DFT results

Within HSE06, Li4AgAu3Se4 [C2/m] (using the Li4AgAu3S4 cell parameters) is found to have a computed direct gap Eg,dir of 1.922 eV. Hg2Zn3Se4Te [R3m] was studied in r2SCAN, where its mass density equals 6.552 g/cc, its mean NN distance equals 2.524 Å, its unit-cell edge length a equals 4.185 Å, its unit cell dimension c equals 52.17 Å and its average distance from the Hg site to its 4 nearest neighbors equals 2.708 Å. Within PBEsol, CoSi [Pnma] (under biaxial strain of +2.4% in the (001) plane, other dimensions fixed) (remark: without LO-TO splitting) is found to have a highest optical phonon frequency at Γ of 420 cm-1. As measured, unstrained CoSi (B20 cubic, P213) has a highest zone-centre phonon of 423.4 cm⁻¹ (single crystal, 40 K, inelastic neutron scattering). MoGaAs [P4/nmm] was studied in PBEsol (remark: without LO-TO splitting), where its highest optical phonon frequency at Γ equals 298 cm-1. FrCsAgScCl6 [F-43m] was studied in PET-MAD-S 1.6 (machine-learned potential), where its formation energy equals -2.12 eV atom⁻¹. Within HSE06+D3(BJ), β-SeO2 [Pmc21] (-1.6% biaxial strain in the (001) plane) (remark: without LO-TO splitting) is found to have a highest optical phonon frequency at Γ of 961 cm-1. Within PBEsol, Cs2SrSn2Se4 [C2/m] (remark: doubtful) is found to have a directionally averaged hole effective mass (harmonic mean) of 0.551 m_e. Within LDA, ScGaN2 [P3m1] (under uniaxial strain of -4.5% in the [1-100] direction, other dimensions fixed) is found to have a computed direct gap Eg,dir of 2.697 eV. Within PBEsol, FePd2Cu [P4/mmm] is found to have an aggregate compressional wave velocity VP of 5.146 km s⁻¹, a polycrystalline transverse sound velocity of 2.547 km s⁻¹ and a θD^el of 360.9 K. Within r2SCAN, CaPdGeSi2 [I4mm] is found to have a mass density of 4.979 g/cc, a mean NN distance of 2.572 Å, a unit-cell edge length a of 4.257 Å, a unit cell dimension c of 10.13 Å and an average distance from the Pd site to its 5 nearest neighbors of 2.419 Å. Within PBEsol, Cd3HgS2Se2 [Pmm2] (remark: doubtful: the gap is so narrow that the bands may be inverted) is found to have a directionally averaged hole effective mass (harmonic mean) of 0.096 m_e. Within LDA, Sc2Nb2O7 [C2/m] is found to have a DOS near EF (about ±0.4 eV) of 0.279 states/eV per atom. KLa2RuO6 [C2/m] was studied in HSEsol (remark: not the ground state), where its mean atomic volume equals 14.6 Å³ per atom. Within MS2, Cu3Au-type PtCu3 ((001) in-plane biaxial strain of +1.2%) is found to have a computed energy band gap of 0.00 eV. As measured, unstrained PtCu3 (ordered L1_2, Pm-3m) has a band gap of 0 eV (metallic, no gap). CdHgS2 [P3m1] was studied in PBEsol, where its frequency of the lowest Γ-point optical mode (negative values denote imaginary frequencies) equals 32.76 cm-1. Within PET-OMAD-S (machine-learned potential), NbRh5 [Cmmm] ((001) in-plane biaxial strain of +1.2%) is found to have a mean atomic volume of 14.2 Å³ per atom.